DFT (r2SCAN) gives C1 Si1 Zr2 (#26) a ΔHf of -0.52 eV per atom. DFT-LDA predicts that Sr2CaTe3 (P-3m1) has a computed E_gap of 1.59 eV. r²SCAN+D3(BJ) gives C1 Hf2 N1 Ti2 (#6) a ΔHf of -1.08 eV per atom. DFT (r2SCAN) predicts that cadmium oxide (#221) has an electronic DOS in a window of about ±0.2 eV centered on the Fermi energy of 0.284 states/eV per atom, a ⟨vF⟩ of 1.457 10⁵ m/s and a total energy with respect to the NaCl-type structure of 418.2 meV atom⁻¹. WC gives C1 Ga2 N1 Ti4 (#164) (remark: doubtful: it includes the strain energy of another functional's geometry) a ΔHf of -1.07 eV per atom. DFT (PBEsol) predicts that Li1 N2 Ta1 (#122) has a ΔHf of -1.09 eV per atom. DFT (r2SCAN) predicts that CuPtF6 (R-3) has a V/N of 12.1 Å³/atom. In the lab, CuPtF6 (P-1) shows a volume of 12.28 Å³/atom (diffraction). vdW-DF-C09 predicts that Ag3 B1 Ca1 (#187) has a ΔHf of 0.25 eV per atom. DFT (r2SCAN) predicts that K2CdSiO4 (I-4) has a V/N of 15.8 Å³/atom. LC-ωPBE predicts that K2Pb2S3 (C2/m) has a compression modulus of 17 GPa. hybrid DFT (HSE06) gives In2 O6 Sr3 (#139) (fixed Sr3Ga2O6 cell) a mean nearest-neighbour (NN) spacing of 2.100 Å and an average nearest-neighbor distance at the 5-coordinate In site of 1.998 Å. r²SCAN+D3(BJ) predicts that sulfur (#63) has a unit-cell parameter a of 9.499 Å, a length of lattice vector b of 5.182 Å, a lattice parameter c of 3.857 Å, a crystallographic density Dx of 2.243 g/cc and a mean nearest-neighbour (NN) spacing of 1.874 Å. Experiment gives S (Fddd) a density of 2 g/cm³ (293 K, crystalline).